r2SCAN+rVV10 predicts that Sr4Bi2O (I4mm) has a volume of 31.2 Å³/atom.

r2SCAN+rVV10 predicts that orthorhombic SrSbO2Cl (Cmcm) has a volume of 18.4 Å³/atom.

r2SCAN+rVV10 gives monoclinic Li3ErI6 (C2) a volume of 32.5 Å³/atom.

r2SCAN+rVV10 predicts that tetragonal Cu2BeSiS4 (I-4) has a volume of 16.4 Å³/atom.

r²SCAN predicts that monoclinic LaAgTe2 (P21/c) has a volume of 30.5 Å³/atom.

In experiments on ScAlO3 (Pnma), the volume is 9.30 Å³/atom (diffraction). r²SCAN gives orthorhombic perovskite scandium aluminate a volume of 9.3 Å³/atom.

r²SCAN predicts that monoclinic La2SiN3 (C2/m) has a volume of 17.1 Å³/atom.

rev-vdW-DF2 predicts that MgIn2N2 (R-3m) has a volume of 14.7 Å³/atom.

HSE06 gives monoclinic AgGaOS (P21/c) a volume of 18.8 Å³/atom.

r²SCAN predicts that half-Heusler MgPdSb (F-43m) has a volume of 20.9 Å³/atom.

HSE06 predicts that tetragonal Sc2WO6 (P42/mnm) has a volume of 11.7 Å³/atom.

r²SCAN gives tetragonal BeCN2 (I-4m2) a volume of 9.4 Å³/atom.